* MgAgCaSr (Pm), (1+1) SL: HSE06 formation energy -0.14 eV/atom
* Al2CuRuCo (P4mm), (1+1) SL: PBEsol density of states within about 0.4 eV of the Fermi level 0.789 states/eV per atom
* C15 Co2Ti: LDA volume 11.4 Å³/atom [experiment: volume 12.55 Å³/atom (diffraction)]
* TlAuSc2 (P4/mmm): WC density of states within about 0.4 eV of the Fermi level 0.890 states/eV per atom
* Ir5WTi3Ta3 (Cmmm), (2+2) SL: PBEsol+SOC (remark: doubtful: it includes the strain energy of another functional's geometry) formation energy -0.58 eV/atom
* Ru2CoSb (P4/mmm): HSE06 (remark: not the ground state; doubtful: it includes the strain energy of another functional's geometry) formation energy -0.14 eV/atom
* ZnPbSe2, freestanding sheet, 2L, θ = 180°, Se atop Se: LDA (remark: doubtful) work function 2.90 eV
* NbSe2 (R-3m): HSE06+D3(BJ) density of states within about 0.4 eV of the Fermi level 0.421 states/eV per atom
* InSb2Se, freestanding sheet, 2L, parallel, top-layer Sb over bottom-layer In: HSE06+D3(BJ) calculated band gap 0.00 eV
* Sn2Ge2SeSTe2 (Pm), 1 + 1 superlattice: HSE06 density 5.713 g/cm³, mean distance to the nearest neighbour 2.772 Å, lattice constant a 7.207 Å, lattice constant b 4.162 Å, lattice constant c 7.646 Å, β of the conventional cell 108.4 °
* MoWP2Br2 (P3m1): mTASK (remark: doubtful: the gap is so narrow that the bands may be inverted) electron effective mass 0.51 m_e
* Y2CS (R3m): HSE06 lattice constant a 3.666 Å, lattice constant c 19.54 Å, density 4.861 g/cm³, mean distance to the nearest neighbour 2.587 Å, mean distance from S to its 6 nearest neighbours 2.851 Å